hafnium oxide in Pca21, #29, (001) in-plane biaxial strain of -1.2% by PET-OMAD-S (machine-learned potential) => energy relative to the unstrained cell 4.779 meV/atom, mean in-plane stress, positive in tension -5.929 GPa
half-Heusler TaFeSb in F-43m by DFT (PBEsol) => bulk modulus 192 GPa
Heusler Ni2MnSb in Fm-3m, #225 by rSCAN => density of states within about 0.2 eV of the Fermi level 0.493 states/eV per atom, mean Fermi velocity 4.866 10⁵ m/s, spin polarisation near the Fermi level -15.40 %, largest spin moment on one atom 3.881 μB
ZnMgTe2 in R3m, #160 by DFT (PBE) => formation energy -0.65 eV per atom
B2 CoTi in Pm-3m, #221, -2.25% [111] uniaxial strain by SCAN (remark: doubtful) => density of states within about 0.2 eV of the Fermi level 1.423 states/eV per atom, mean Fermi velocity 3.051 10⁵ m/s
Co7Cu in P4/mmm, #123, (001) in-plane biaxial strain of -1% by MACE-MPA-0 (machine-learned potential) => volume 10.9 Å³ per atom
WMoO6 in Cmm2, +3% uniaxial strain along [001] by HSE06@PBE => computed smallest direct gap 2.471 eV
AlB7N8 in Cm, #8, external pressure of 1 GPa by r2SCAN+D3(BJ) => longest distance from B to its first shell of neighbours 1.510 Å, change in volume -2.988 %
NbTa3C4 in Pmm2, #25, [001] axis strained by +1.5%, remaining dimensions unchanged by DFT (r2SCAN) => density of states within about 0.2 eV of the Fermi level 0.819 states/eV per atom
Sc2Ge2Se5 in P-3m1, #164 by revTPSS => mean electron effective mass 0.24 electron masses
ε-Ag2V4O11 in C2/m by DFT (PBE) => computed band gap 0.67 eV [experiment: Ag2V4O11 (C2/m): band gap 2.0 eV (nanostructure, diffuse reflectance)]
GaInCu2O4 in P2/m, #10, with the lattice vectors of Cu2InAlO4 by r2SCAN+rVV10 => computed band gap 1.05 eV
SnSi7C8 in P3m1, #156 by DFT-LDA => mean electron effective mass 0.41 electron masses
Ni6CoMn in P4/mmm, #123, (001) in-plane biaxial strain of +0.8% by DFT-LDA => density of states within about 0.2 eV of the Fermi level 1.285 states/eV per atom, spin polarisation near the Fermi level -55.72 %, largest spin moment on one atom 3.184 μB
SbAlPAs in R3m, #160 by DFT-LDA (remark: without LO-TO splitting) => highest zone-center phonon frequency 475 cm⁻¹
rhombohedral KNbO3 in R3m, at 2 GPa by DFT (PBEsol) => computed band gap 2.08 eV
rutile tin dioxide in P42/mnm, #136, (001) in-plane biaxial strain of +2% by DFT (PBE) => energy relative to the unstrained cell 7.355 meV/atom, mean in-plane stress, positive in tension 4.808 GPa
SnGeBi4Te8 in C2/m by rVV10 => formation energy -0.22 eV per atom
W2MoS6O3 in Cmmm, at 2 GPa by DFT (PBEsol) => longest distance from O to its first shell of neighbours 1.878 Å, change in volume -1.987 %
AlGa2As3 in Imm2, #44 by SevenNet-l3i5 (machine-learned potential) => lowest optical phonon at the zone centre (negative if imaginary) 80.70 cm⁻¹
FeSrCO2 in P4/mmm, #123, spin-polarized, FM by DFT (PBE) => lattice constant a 4.046 Å, lattice constant c 3.638 Å, density 5.226 g/cm³, mean distance to the nearest neighbour 2.081 Å
Ni9Fe2Mn in P-3m1, #164, biaxially strained by +3% in the (0001) plane, cell otherwise fixed by DFT (PBEsol) => density of states within about 0.4 eV of the Fermi level 0.859 states/eV per atom, spin polarisation near the Fermi level -41.39 %, largest spin moment on one atom 3.314 μB, energy relative to the unstrained cell 28.48 meV/atom, mean in-plane stress, positive in tension 13.08 GPa
nickel by DFT-LDA => elastic constant C11 335.5 GPa, elastic constant C12 209.9 GPa, elastic constant C44 155.6 GPa, Poisson's ratio (Hill average) 0.312, longitudinal speed of sound in a polycrystal 6.380 km/s, transverse speed of sound in a polycrystal 3.334 km/s [experiment: C11 246.5 GPa (cubic, single crystal, 298 K), C12 153 GPa (fcc, 300 K), C44 118.5 GPa (single crystal, 298 K, demagnetised), Poisson's ratio 0.31 (fcc, 298 K), longitudinal speed of sound 5600 m/s (298 K), transverse speed of sound 3 km/s (polycrystal, 295 K)]
PdAuBi8 in C222 by DFT (PBEsol) => volume 28.3 Å³ per atom